Simulation summary

compound  space group  system  experiment  theory  remark  mean electron mass [m_e]
tetragonal Ca2PbSnO6  I4/m  at 6 GPa  -  PBE+D3  -  0.25
trigonal Pb3SrNb2O9  P-3m1  -  -  r2SCAN+rVV10  -  0.51
monoclinic Sc3Ga2AlN6  Cm  +0.8% biaxial strain in the (100) plane  -  DFT-PBEsol  -  0.31
Ag2InGaS4  I-4  +5.4% shear strain between [001] and [100]  -  DFT-PBE  -  0.11
CdGeO3  R-3c  -1% biaxial strain in the (0001) plane  -  DFT (r2SCAN)  -  0.21
α-GeS  -  +2% biaxial strain in the (100) plane  -  rev-vdW-DF2  doubtful  0.30
rock-salt RbBr  Fm-3m  at 2 GPa  -  DFT (r2SCAN)  -  0.37
rhombohedral Sr2HgB2O6  R-3m  -2% biaxial strain in the (0001) plane  -  DFT (r2SCAN)  -  0.38
hexagonal B2NP  P-6m2  -  -  optB86b-vdW  -  0.12
tetragonal CsPbFBr2  P4/mmm  -1.5% uniaxial strain along [110]  -  DFT-PBE  -  0.26
tetragonal Na3VO4  I-42m  -  -  DFT-PBEsol  -  2.15
rhombohedral Zn5S3Se2  R3m  +2.4% uniaxial strain along [1-100], other dimensions held  -  DFT (LDA)  -  0.13
wurtzite-derived ZnSiN2  -  +1.5% uniaxial strain along [100]  -  DFT-PBE  -  0.36
monoclinic ZrGe3O8  C2/m  at 6 GPa  -  DFT (LDA)  -  0.36
In2Ga4P5As  Cm  -1.2% uniaxial strain along [100]  -  DFT-PBEsol  -  0.10
tetragonal ZrPCl  P-4m2  at 0.5 GPa  -  DFT-PBEsol  -  0.20
Sn3N4  I-43d  -  -  GLLB-SC  -  0.12
monoclinic Sr4RhTaO8  C2/m  -  -  DFT (r2SCAN)  doubtful  0.38
GaAl7N8  Cm  at 5 GPa  -  DFT-PBEsol  -  0.30
tetragonal Ba2AlTaO6  P4/mmm  -  -  LAK  doubtful  0.47
tetragonal MgWO4  I41/amd  -  -  DFT (LDA)  -  1.74
hexagonal WS2  P63/mmc  +2.4% uniaxial strain along [11-20], other dimensions held  -  GFN1-xTB (tight binding)  -  0.56
Rb2KAsF6  Fm-3m  +0.75% shear strain between [001] and [110]  -  DFT-PBEsol  doubtful: the k-points may have missed a band edge, or a crossing of bands  2.22
rock-salt RbI  -  at 4.5 GPa  RbI (Fm-3m) at ambient pressure: electron mass = 0.365 mₑ (the bare band mass, the polaron's being 0.72)  DFT-PBEsol  -  0.47
orthorhombic SrTiO3  Amm2  -  SrTiO3 (phase not stated): electron mass = 5 m_e (1.4e+20 carriers per cm³, 0.3 to 4 K, density-of-states, all ellipsoids, n-type, electronic heat capacity)  DFT-PBE  -  0.66
monoclinic Y2GeSiO7  Cm  -  -  DFT-PBE  -  0.49
pyrochlore Lu2Hf2O7  -  -  -  PW91  -  0.53
rhombohedral InAl3O6  R-3  -  -  DFT-PBEsol  -  0.36
Mo4S6SeTe  Pm  +0.75% shear strain between [010] and [001]  -  PBE+D3(BJ)  -  0.72
rhombohedral Mg3Al2O6  R3m  -1.6% biaxial strain in the (0001) plane  -  DFT-PBEsol  -  0.35
monoclinic InP3O9  Cc  +0.8% biaxial strain in the (001) plane  -  PBE+D3(BJ)  -  0.64
CsNaCl2  Cmcm  -  -  revPBE+D3(BJ)  -  0.43